Crystal, Space group, System, Theory, Remark, Result, experiment
1T-niobium ditelluride, -, at 1 GPa, BEEF-vdW, without LO-TO splitting, highest Γ-point phonon frequency 256 1/cm, "NbTe2 (monoclinic distorted 1T, C2/m) at ambient pressure: highest zone-centre phonon 254.1 cm⁻¹ (Raman spectroscopy)"
tetragonal PtNi2Ga, No. 119, -, PBEsol+SOC, -, calculated bandgap 0.0 eV, -
tetragonal ordered SrSe0.75Te0.25, No. 139, cell parameters taken from Ba4Se3Te, r2SCAN, -, "lowest optical phonon frequency at Γ (imaginary shown as negative) 56.50 1/cm; average ε_∞ 4.597; n_avg (long-wavelength limit, mean over directions) 2.144; optical birefringence (extraordinary minus ordinary) 0.000", -
zinc-blende cadmium selenide, No. 216, -1.2% isotropic strain within the (110) plane, HSE06, -, calculated bandgap 1.5 eV, "unstrained CdSe (zincblende, F-43m): band gap 1.7 eV (300 K)"